Tb2Au5F21 (P-1): calculated and measured properties

Volume
- calculated, r²SCAN: 15.03 Å³/atom
- expt.: 15.35 Å³/atom (diffraction)